| formula | space group | system | functional | remark | result | experiment |
|---|---|---|---|---|---|---|
| HfSeTe | - | Nb-for-Hf substitution (NbHf) in a sheet, 8.33% Nb | PBEsol | doubtful | work function φ 4.87 eV | - |
| CuAu-ordered Ga2SbAs | P-4m2 | - | LAK | doubtful: it includes the strain energy of another functional's geometry | alloy formation enthalpy from the F-43m parent compounds GaSb and GaAs 36.57 meV/atom | - |
| (010)-oriented orthorhombic K2NaAlAs2 surface | #72 | 15.1 Å film | CHGNet 0.3.0 (machine-learned potential) | - | surface energy σ -0.02 J/m^2 | - |
| anti-bixbyite Be3P2 | - | Mg-for-Be substitution (MgBe), 1 in 24 | r²SCAN+D3(BJ)-ATM | - | calculated largest spacing between adjacent energy levels near the Fermi level 1.153 eV; calculated gap between the highest occupied and lowest unoccupied levels 1.153 eV | - |
| (010)-oriented orthorhombic Nb2AsP surface | #44 | 6.8 Å film | PBEsol | - | average nearest-neighbor distance ⟨d_NN⟩ 2.494 Å; separation of the film's two opposite outermost atomic planes 5.550 Å; minimum distance between any two atoms 2.450 Å | - |
| (100)-oriented monoclinic Ge2Si surface | #12 | 5.9 Å film, hydrogen-capped | PBEsol | - | excess energy per unit surface area vs. the bulk and free H2 molecules 0.275 J/m^2 | - |
| (010)-oriented monoclinic GeSiC surface | #12 | 5.1 Å film | PBE | - | work function φ 4.49 eV | - |
| (100)-oriented orthorhombic TiMo surface | #65 | 6.3 Å film | SevenNet-l3i5 (machine-learned potential) | - | surface energy σ 2.09 J/m^2 | - |
| (100)-oriented tetragonal W2Ga5 surface | #127 | 4.5 Å film | PBEsol | - | surface energy σ 1.57 J/m^2 | - |
| SnGeSb2Te5 | Cm | - | PBE | - | unit cell dimension a 13.90 Å; length of lattice vector b 6.212 Å; lattice parameter c 9.809 Å; D_calc 5.913 g/cm^3; average nearest-neighbor distance ⟨d_NN⟩ 2.904 Å; lattice angle β of the conventional cell 134.6 ° | SnGeSb2Te5 (trigonal, P-3m1): density 6.46 g/cm³ (X-ray density) |
| (11-20)-oriented rhombohedral Ga2PSb surface | #160 | 6.2 Å film | PBE | - | E_vac − E_CBM 4.72 eV | - |
| (11-20)-oriented trigonal HfSiC2 surface | #156 | 5.0 Å film | HSE06@PBE | - | calculated electronic band gap 1.15 eV | - |
| rhombohedral HfZrN2I2 | #160 | - | optB88-vdW | doubtful: it includes the strain energy of another functional's geometry | heat of formation -1.72 eV atom⁻¹ | - |
| monoclinic ZrSe3 | #11 | - | PBE+D3(BJ) | - | mean atomic volume 23.1 Å^3/atom | volume 23.89 Å³/atom (diffraction) |
| BiSb3Se3Te3 | Cm | - | PET-OMat-S+D3(BJ) (machine-learned potential) | - | Voigt–Reuss–Hill shear modulus 17.38 GPa; E_Hill 44.01 GPa | - |
| (010)-oriented orthorhombic NbWMo2 surface | #35 | 9.1 Å film | LDA | - | work function φ 4.84 eV | - |
| tetragonal TiCu | #129 | neutral Cu-site vacancy (VCu), under -1.5% of biaxial strain in the (001) plane, 32-atom cell | LDA | - | mean outward relaxation of the nearest neighbours around the defect -0.025 Å; maximum displacement of a host atom from its unrelaxed position 0.070 Å | - |
| KYF4 | R-3m | (11-20) surface, 10.1 Å film | PBEsol | - | E_vac − E_CBM 1.14 eV | - |
| monoclinic Ge3Si3N8 | #6 | C-for-N substitution (CN) (site 4 of 8), 1 in 16 | PBEsol | - | unit cell dimension a 7.817 Å; length of lattice vector b 3.010 Å; lattice parameter c 7.880 Å; average distance from the dopant site to its 3 nearest neighbors 1.861 Å; relative change in volume per atom 1.112 % | - |
| trigonal K9Te3H2F | #164 | - | PBEsol | - | heat of formation -1.04 eV atom⁻¹ | - |
| (110)-oriented zinc-blende MgSe surface | #216 | 10.5 Å film | rSCAN | - | surface energy σ 0.53 J/m^2 | - |
| (100)-oriented orthorhombic Al3PSb2 surface | #44 | 10.5 Å film | LAK | - | ionization potential (IP) 5.34 eV | - |
| SbInSeTe2 | R3m | - | PBE+D3(BJ) | - | unit cell dimension a 4.189 Å; lattice parameter c 28.73 Å; D_calc 6.513 g/cm^3; average nearest-neighbor distance ⟨d_NN⟩ 2.929 Å; average interlayer spacing 9.576 Å | - |
| monoclinic WMo3Te7S | #6 | - | PBE+D3(BJ) | - | density of states N(E) averaged over approximately E_F ± 0.4 eV 0.342 states/eV per atom; alloy formation enthalpy from the Pm parent compounds WMo3Te8 and WMo3S8 26.95 meV/atom | - |